Simulation summary

Within DFT (PBEsol), a neutral vacant Pt site in Pt2CuAl in P4/mmm (32-atom cell) is found to have a density of states within about 0.4 eV of the Fermi level of 0.229 states/eV per atom.
a (100)-oriented Ga2AlAs2Sb surface in I-4m2 (4.2 Å film) was studied in DFT (PBE), where its electron affinity equals 3.93 eV.
Within PBEsol+D3, zinc-blende GaN in F-43m (remark: doubtful: it includes the strain energy of another functional's geometry) is found to have a formation energy of -0.57 eV/atom. Experiment gives GaN (P63mc) a formation enthalpy of -37.7 kcal/mol (N2 equilibrium pressure).
Within DFT (PBEsol), a neutral Zr antisite on the Hf site in a sheet of HfZrS2Te2 (36-atom cell) is found to have a calculated widest gap near the Fermi level of 0.268 eV and a calculated gap between filled and empty levels of 0.022 eV.
A P atom occupying a Te lattice site (site 4 of 4) in ordered W0.5Mo0.5Te2 in P2_1/m (12.5% P) was studied in PBE+D3(BJ), where its lattice constant a equals 6.282 Å, its lattice constant b equals 3.428 Å, its mean distance from the doped site to its 3 nearest neighbours equals 2.481 Å and its change in volume per atom equals -3.174 %.
a (010)-oriented monoclinic copper germanium sulphide surface (5.7 Å film) was studied in DFT-LDA, where its calculated band gap equals 0.00 eV. When bulk Cu2GeS3 (Cc) is measured, the band gap is 1.59 eV (exciton photoluminescence).
a (10-10)-oriented WZ indium monoarsenide surface (14.9 Å film) was studied in PBE0+D3(BJ), where its ionization energy equals 5.55 eV. As measured, InAs (F-43m) has an ionisation energy of 5.3 eV (photoemission threshold).
Within DFT (PBEsol), In2ScGa2AlN6 in Cm is found to have a hole mass (harmonic mean over directions) of 1.167 m_e and an energy of mixing from In2Ga3AlN6 and In2Sc3AlN6 in the Cm structure of 22.16 meV/atom.
A neutral Ti antisite on the Ta site in TaTi3Si2Ge2 in Pmmm (32-atom cell) was studied in DFT (PBE), where its density of states within about 0.4 eV of the Fermi level equals 0.619 states/eV per atom.
A neutral Te antisite on the Cd site (next to 3 S and 1 Te) in Cd2ZnSTe2 in P3m1 (24-atom cell, from the pure elements) was studied in DFT (PBEsol), where its formation energy equals 2.64 eV.
Mg8O7N in P4/mmm (far pair) was studied in DFT (PBE) (remark: doubtful: it includes the strain energy of another functional's geometry), where its interaction energy of the pair (negative for attraction) equals -0.314 eV.
Na3BaSr2P3 in Amm2 was studied in DFT (PBEsol), where its bulk modulus equals 39 GPa.
Within MACE-MPA-0 (machine-learned potential), Na3AuO in Pm-3m is found to have a shear modulus (Hill average) of 21.08 GPa, a Young's modulus (Hill average) of 52.55 GPa, an elastic constant C11 of 63.70 GPa, an elastic constant C12 of 20.00 GPa, an elastic constant C44 of 20.58 GPa and a highest zone-centre vibration of the computed cell of 296.9 cm⁻¹.
Within vdW-DF-cx, a (010)-oriented WMoC surface in P2_12_12 (5.2 Å film) (remark: doubtful: it includes the strain energy of another functional's geometry) is found to have a surface energy of 3.86 J/m2.
Within r2SCAN+rVV10, a nanosheet of molysite (iron trichloride) in R-3 (3 layers) (remark: not the ground state) is found to have an electron affinity of 6.56 eV.
Within PBE+U, a Cr atom occupying a Zn lattice site in ZnHfF6 in Fm-3m (1 in 4) is found to have a net spin moment of the cell of 4 μB and a largest spin moment on one atom of 3.761 μB.
A nanosheet of In2Ga4SeS5 in Cm (2 layers) was studied in r2SCAN+D3(BJ) (remark: doubtful), where its ionization energy equals 5.98 eV.
Within DFT (PBEsol), a film with its surfaces parallel to the (110) planes of AgCuAl2 (about 8 Å thick, with Ni for the outermost Ag) (remark: doubtful) is found to have a density of states within about 0.2 eV of the Fermi level of 0.374 states/eV per atom.
Within hybrid DFT (HSE06), a neutral vacant Sb site in Al3AsSb2 in Cm (under -1% of biaxial strain in the (001) plane, 30-atom cell) (remark: doubtful) is found to have a net spin moment of the cell of 1 μB.
A C atom occupying a B lattice site in RuB2-type osmium diboride (6.25% C) was studied in DFT (PBE), where its density of states within about 0.4 eV of the Fermi level equals 0.251 states/eV per atom.
Within PET-MAD-S 1.6 (machine-learned potential), ordered Cd0.8Zn0.2Te in Imm2 is found to have a formation energy of -0.58 eV/atom.
Within PET-OMat-S (machine-learned potential), ordered CoSi0.5Ge0.5 in P4/mmm is found to have a volume of 11.7 Å³/atom.
The (110) face of RbAu (rubidium auride) in Pm-3m (17.8 Å film) was studied in PW91, where its calculated smallest direct gap equals 0.782 eV.
a (100)-oriented Ag3In surface in C2/m (15.1 Å film) was studied in optB88-vdW, where its density of states within about 0.2 eV of the Fermi level equals 0.298 states/eV per atom.